Computed values

Task: estimate the DFT-PBE result for AuNiPdSn [#156].
Answer: average volume per atom 19 Å³ per atom

Task: estimate the HSEsol result for TiZr3O8 [C222].
Answer: calculated energy gap 4.4 eV

Task: estimate the DFT-PBE result for TiNbSi4 [#22] (-0.8% uniaxial strain parallel to [100]).
Answer: calculated energy gap 0.0 eV

Q: What does DFT-PBE give for ordered PbS0.2Se0.8 [#139]?
A: The lowest Γ-point phonon frequency excluding acoustic modes (imaginary reported as negative) is -34.32 cm-1.

Q: What does DFT (LDA) give for B2 rhodium aluminide [#221]?
A: The average volume per atom is 13 Å³ per atom.

Q: What does PET-OMat-S (machine-learned potential) give for a sheet of Hf2ZrSnSe8 (biaxial strain ε∥ = -1%)?
A: The total energy per atom referenced to zero strain is 1.948 meV atom⁻¹ and the average in-plane stress σ2D (+ tensile, − compressive) is -0.759 N/m.

Task: estimate the hybrid DFT (HSE06) result for a sheet of CdO.
Answer: calculated energy gap 1.1 eV

Q: What does DFT-PBE give for ZrTiSe4 [P-4m2] (remark: doubtful: the gap is so narrow that the bands may be crossed or inverted)?
A: The calculated lowest direct bandgap is 0.102 eV.

Q: What does DFT (LDA) give for CaMg2Bi2 [#164] (+3% uniaxial strain parallel to [0001])?
A: The harmonic mean of the directional hole effective masses is 0.109 m_e, the total energy per atom referenced to zero strain is 4.411 meV atom⁻¹ and the tension-positive uniaxial stress is 1.712 GPa.
When unstrained CaMg2Bi2 (P-3m1) is measured, the hole mass is 0.46 m_e (single crystal, density-of-states mass from room-temperature Seebeck and Hall data).

Q: What does DFT (LDA) give for Hf3Ru3BiAsP [#174] (at 10 gigapascals)?
A: The average DOS within approximately ±0.2 eV of the Fermi level is 0.440 states/eV per atom.

Task: estimate the revPBE result for In2GaNAs2 [#44].
Answer: average DOS within approximately ±0.2 eV of the Fermi level 0.100 states/eV per atom

Task: estimate the DFT-PBEsol result for Ir2TlSi2 [#164].
Answer: lattice constant a 4.485 Å, mass density 12.73 g/cm^3 and ⟨dNN⟩ 2.406 Å